Formula  Space group  Case  Theory  Remark  Result  experimental value
alpha-PbO2-type SnO₂  Pbcn  (010) in-plane biaxial strain of +1%  DFT (r2SCAN)  -  theoretical Eg^dir 1.847 eV  SnO2 (Pbcn): band gap 3.74 eV (film, optical transmission)
Fe₃Co₂Ni  Cmmm  -  MACE-MPA-0 (machine-learned potential)  -  lowest q = 0 optical phonon frequency ν_opt (minus sign if imaginary) 90.86 1/cm  -
CuInSn₂O₆  Pmm2  -  DFT-PBEsol  -  ΔEf -1.19 eV per atom  -
MnS₂  Fd3̄m  ε_[111] = +1.5%, uniaxial  DFT-PBE  -  theoretical bandgap 0.00 eV  unstrained MnS2 (Pa-3): band gap 2.0 eV (approximate value quoted from Zhou et al.)
ordered PbS₀.₅Se₀.₅  -  nanosheet  SevenNet-l3i5 (machine-learned potential)  -  lowest q = 0 optical phonon frequency ν_opt (minus sign if imaginary) 28.93 1/cm  -
Na2NbNO6  R32  at 7.5 GPa  SevenNet-l3i5 (machine-learned potential)  -  average volume per atom 12.3 Å³ per atom  -
Ti₃Pb  P6₃/mmc  -  DFT-PBEsol  -  ΔEf -0.11 eV per atom  -
ordered In₀.₅GaAl₀.₅O₃  R3  ε_[11̄00] = -0.5%, uniaxial  DFT-PBEsol  -  theoretical Eg^dir 2.851 eV  -
HfCo₃B₄  P6₃/m  -  DFT-PBE  -  a 7.243 Å; c lattice constant 3.211 Å  -
ordered PbSe₀.₅Te₀.₅  P3m1  -  DFT-PBE  -  average volume per atom 41.1 Å³ per atom  -
In5Sn  R32  +2% biaxial strain in the (0001) plane, other dimensions held  DFT-PBEsol  -  avg. in-plane stress (+ = tension) 1.655 GPa  -
MgCdZn₄S₆  R3m  (112̄0) in-plane biaxial strain of +0.5%  DFT (LDA)  -  average volume per atom 20.1 Å³ per atom  -
A15 V₃Ga  Pm3̄n  -  DFT (LDA)  doubtful: it includes the strain energy of another functional's geometry  ΔEf -0.17 eV per atom  -
KMgScN2  P-4m2  -  DFT (r2SCAN)  -  ΔEf -1.00 eV per atom  -
LiBiO₃  R3c  using the LiNbO₃ cell parameters  PBE0@PBE  -  theoretical Eg^dir 2.977 eV  unstrained LiBiO3 (Pccn): optical gap 1.8 eV (diffuse reflectance)
rocksalt InN  Fm3̄m  initial space group Pmmn  GFN1-xTB (tight binding)  -  average volume per atom 14.4 Å³ per atom  InN (P63mc): volume 15.39 Å³/atom (diffraction)
MnFePtPd  Pmmm  2.5 GPa  DFT-PBEsol  -  theoretical bandgap 0.00 eV  -
10H-ZnS  -  ε_[0001] = -1.2%, uniaxial  SevenNet-0 (machine-learned potential)  -  E_strain 0.951 meV per atom; σ (uniaxial, tension positive) -1.242 GPa  -
CoZnOS  P3m1  -  DFT-PBE  -  magnetic moment per atom 0.74 Bohr magnetons per atom  -
ordered Mg₀.₅Cd₀.₅Se₀.₅Te₀.₅  Pmm2  -  DFT-PBEsol  -  reciprocal of the direction-averaged inverse hole effective mass 0.293 m_e  -
Sn5SSeTe3  I4mm  -  PET-OMAD-S (machine-learned potential)  -  average volume per atom 28.7 Å³ per atom  -
ordered Ga₀.₇₅Al₀.₁₂₅In₀.₁₂₅P  Pm  -  DFT-PBE  -  conduction-band effective mass 0.12 m_e  -
HfSSe  -  nanosheet, uniaxial ε = +0.8% along the shortest lattice translation  SevenNet-0 (machine-learned potential)  -  E_strain 0.423 meV per atom; in-plane uniaxial stress (+ tensile, − compressive) 0.418 N/m  -
Zr₃Ge₃N₈  R3  -  HSE06@PBE  -  theoretical Eg^dir 2.368 eV  -
GeHf₅N₈  I4̄  (001) in-plane biaxial strain of -2.25%  mBJ  -  conduction-band effective mass 0.79 m_e  -
La2FeScO6  P4/mmm  -  DFT-PBEsol  -  average volume per atom 12.0 Å³ per atom  -
ordered PbSn₀.₅Ge₀.₅  P4̄m2  -  DFT-PBEsol  -  average volume per atom 34.8 Å³ per atom  -
LuYAl₂O₆  Pmma  67% unlike-species pairs, Pmma ordering  DFT (r2SCAN)  -  reciprocal of the direction-averaged inverse hole effective mass 1.059 m_e; maximum zone-centre phonon frequency ω_max of the modelled cell 776.4 1/cm; ΔE relative to the Imm2 configuration 1.258 meV per atom  -
TiSi3C4  P3m1  -  DFT (r2SCAN)  -  ΔEf -0.28 eV per atom  -
InB₃N₄  Pmm2  -  PBE+D3(BJ)  -  density 3.777 g cm⁻³; mean nearest-neighbor separation 1.491 Å; a 2.654 Å; length of lattice vector b 6.089 Å; c lattice constant 5.530 Å; mean bond length between the In site and its 3 nearest neighbours 1.987 Å  -
PbHfH6  R-3m  on the lattice of BaHfH6  DFT-PBEsol  -  N(E) within ~0.2 eV of EF 0.268 states/eV per atom  -
LiMgSn  P63/mmc  -  DFT-PBEsol  -  N(E) within ~0.2 eV of EF 0.380 states/eV per atom  -